Calculated properties

crystal	method	E_f [eV atom⁻¹]	measured
M'-type O4TaY	BLYP	-3.59	formation enthalpy = -2067 kJ/mol (M' monoclinic, powder, 298 K, oxide melt solution calorimetry with literature oxide enthalpies)